First-principles data

We ran B3PW91 on TlAlS₂ (space group No. 119) (on the lattice of KAlS2) and found that its computed electronic band gap is 2.64 eV.
When AgH₄MoNO₄ (space group No. 82) is calculated with rMGGAC, the average electron effective mass is 0.90 mₑ.
When MgAg₂SnSe₄ (space group No. 121) is calculated with HSEsol, the bulk modulus B0 is 52 GPa.
When NaAlSe₂ (space group No. 5) (+1.2% uniaxial strain along [010]) is calculated with RS-DDH, the computed lowest direct band-gap energy E_dir is 5.087 eV.
When InBiSbTe (space group P-1) is calculated with hybrid DFT (HSE06) (remark: doubtful: it includes the strain energy of another functional's geometry), the formation energy referenced to the P1̄ phases of InSb₂Te and InBi₂Te is -6.324 meV/atom.
When TaNi₆Sn (space group No. 123) (on the lattice of TaPt6Sn) is calculated with hybrid DFT (HSE06) (remark: without LO-TO splitting), the highest phonon wavenumber at q = 0 (without LO–TO splitting) is 173 cm^-1.
When Ti₃AuN (space group No. 221) is calculated with DFT (LDA), the DOS within ~0.2 eV of EF is 1.124 states/eV per atom and the maximum site-projected spin moment is 0.000 μ_B.
We ran DFT (LDA) on Ti₃RePt₂ (space group No. 123) and found that its cell volume per atom is 14.8 Å³ per atom.
When AgGa₂S₃I (space group No. 8) is calculated with r2SCAN+SOC, the formation energy per atom is -0.69 eV atom⁻¹.
When LiNbO3-type ZnSnO₃ (space group No. 161) (+4.5% uniaxial strain along [1-100]) is calculated with rigid-ion Morse (force field), the strain energy is 16.06 meV/atom and the σ_uniaxial (tensile > 0) is 10.19 GPa.
We ran r2SCAN+rVV10 on K₂HgSnSe₄ (space group No. 121) (-3% biaxial strain in the (001) plane) and found that its computed lowest direct band-gap energy E_dir is 1.889 eV.
We ran HLE17 on CuGaSnTe₄ (space group No. 82) (on the lattice of CuAlSnTe4) and found that its computed lowest direct band-gap energy E_dir is 0.697 eV.
We ran DFT (r2SCAN) on Al₇P₂As₂Sb₃ (space group No. 119) (remark: without LO-TO splitting) and found that its highest phonon wavenumber at q = 0 (without LO–TO splitting) is 421 cm^-1.
When CuAuIn₄ (space group No. 123) is calculated with DFT (r2SCAN), the bulk modulus B0 is 71 GPa.
When Cs₃NaTe (space group No. 221) is calculated with hybrid DFT (HSE06), the computed lowest direct band-gap energy E_dir is 0.843 eV.
When α-AgGaO₂ (+1% uniaxial strain along [11-20]) is calculated with hybrid DFT (HSE06), the cell volume per atom is 12.1 Å³ per atom. Experiment gives unstrained AgGaO2 (Pna21) a volume of 13.59 Å³/atom (293 K, diffraction).
We ran DFT (r2SCAN) on Hf2NbRh6Zn3 (space group Immm) and found that its cell volume per atom is 14.9 Å³ per atom.
When In₂Hf₂O₇ (space group No. 12) is calculated with evGW@r2SCAN, the computed electronic band gap is 4.81 eV.
When LaPtP (space group No. 109) is calculated with r2SCAN+SOC, the DOS within ~0.2 eV of EF is 0.406 states/eV per atom.
When Hf₂SiGe (space group No. 31) is calculated with OFR2, the cell volume per atom is 17.2 Å³ per atom.
When cubic antiperovskite Mg₃NSb is calculated with DFT (r2SCAN), the formation energy per atom is -0.75 eV atom⁻¹.
When CoAg7 (space group Fmmm) is calculated with BEEF-vdW, the cell volume per atom is 17.8 Å³ per atom.
We ran optB88-vdW on K2TaNbO6 (space group R3) and found that its formation energy referenced to the R3̄ phases of KNbO₃ and KTaO₃ is 1.382 meV/atom.
When Zn₅S₃SeTe (space group No. 44) is calculated with DFT (r2SCAN), the cell volume per atom is 21.8 Å³ per atom.